{"formula": "OsAlO4", "sg": "P21/c", "xc": "HSE12s", "remark": "doubtful", "theoretical VBM–CBM gap [eV]": 1.08}
{"formula": "Pd3CdMgSi", "sg": "R3m", "case": "[1-100] axis strained uniaxially by -1.6%", "xc": "HSE06 hybrid DFT", "theoretical VBM–CBM gap [eV]": 0.00}
{"formula": "rhombohedral BiAlO3", "sg": "R3c", "case": "+2.4% biaxial strain in the (11-20) plane", "xc": "HSE06 hybrid DFT", "theoretical VBM–CBM gap [eV]": 4.19}
{"formula": "PtRh2LuB", "sg": "P4/mmm", "xc": "HSE06 hybrid DFT", "theoretical VBM–CBM gap [eV]": 0.00}
{"formula": "SnZn3Te4", "sg": "I-42m", "xc": "HSE06 hybrid DFT", "theoretical VBM–CBM gap [eV]": 0.78}
{"formula": "BaSrBiBr", "sg": "R-3m", "xc": "AM05+SOC", "theoretical VBM–CBM gap [eV]": 1.28}
{"formula": "CuIr2Ti", "sg": "I4/mmm", "xc": "DFT-LDA", "theoretical VBM–CBM gap [eV]": 0.00}
{"formula": "fergusonite LaNbO4", "sg": "C2/c", "lab value": "optical gap 4.35 eV (from a fit that allows for excitons, at an unstated temperature, by diffuse reflectance, on a powder)", "xc": "HSE06 hybrid DFT", "theoretical VBM–CBM gap [eV]": 5.37}
{"formula": "Li2MgSiSe4", "sg": "I-4", "xc": "HSE06 hybrid DFT", "theoretical VBM–CBM gap [eV]": 3.89}
{"formula": "AlRh", "sg": "R-3m", "xc": "DFT-LDA", "theoretical VBM–CBM gap [eV]": 0.00}
{"formula": "SnGeSi4", "sg": "Imm2", "case": "at 0.5 GPa", "xc": "r2SCAN meta-GGA", "theoretical VBM–CBM gap [eV]": 0.47}
{"formula": "SnCdPAs", "sg": "Cc", "xc": "DFT (PBEsol)", "theoretical VBM–CBM gap [eV]": 0.00}